Calculated properties

LaRhPdBiAs (P4/nmm) by mTASK → D(E) averaged from about 0.4 eV below to about 0.4 eV above E_F 0.361 states/eV per atom
D03 GaFe3 by DFT-PBEsol → D(E) averaged from about 0.4 eV below to about 0.4 eV above E_F 0.992 states/eV per atom, degree of spin polarisation around E_F -24.51 %, maximum local spin moment 2.412 μ_B; vs experimental value: ordered moment 2.5 μB (for Fe)
In2CuNi5 (R-3m) by DFT-r2SCAN → D(E) averaged from about 0.4 eV below to about 0.4 eV above E_F 0.763 states/eV per atom
NbTaN2 (Pmm2), 2/2 SL by DFT-HSE06 → D(E) averaged from about 0.4 eV below to about 0.4 eV above E_F 0.092 states/eV per atom
CrVB2 (Amm2), 3/3 SL by DFT-PBEsol → D(E) averaged from about 0.4 eV below to about 0.4 eV above E_F 0.525 states/eV per atom
Al2NbTi (P4/mmm), 1/1 SL by r2SCAN+SOC → D(E) averaged from about 0.4 eV below to about 0.4 eV above E_F 0.631 states/eV per atom
ZrPt (Cmcm) by DFT-HSE06 → D(E) averaged from about 0.4 eV below to about 0.4 eV above E_F 0.370 states/eV per atom
AlTe (P63/mmc) by DFT-r2SCAN → D(E) averaged from about 0.4 eV below to about 0.4 eV above E_F 0.309 states/eV per atom
NiGe2 (Fm-3m) by DFT-HSE06 → D(E) averaged from about 0.4 eV below to about 0.4 eV above E_F 0.296 states/eV per atom, polycrystalline shear modulus in the Voigt-Reuss-Hill approximation 35.98 GPa, E_Hill 98.21 GPa, elastic stiffness coefficient c11 164.2 GPa, elastic stiffness coefficient c12 99.16 GPa, elastic stiffness coefficient c44 38.52 GPa
ZnAg2BaSi (Imm2) by DFT-PBEsol → D(E) averaged from about 0.4 eV below to about 0.4 eV above E_F 0.360 states/eV per atom
V2Co2Se3S3 (P-1), 2/2 SL by optPBE-vdW → D(E) averaged from about 0.4 eV below to about 0.4 eV above E_F 0.670 states/eV per atom
CrTi5 (P-62m) by DFT-r2SCAN → D(E) averaged from about 0.4 eV below to about 0.4 eV above E_F 1.224 states/eV per atom, degree of spin polarisation around E_F 16.13 %, maximum local spin moment 3.297 μ_B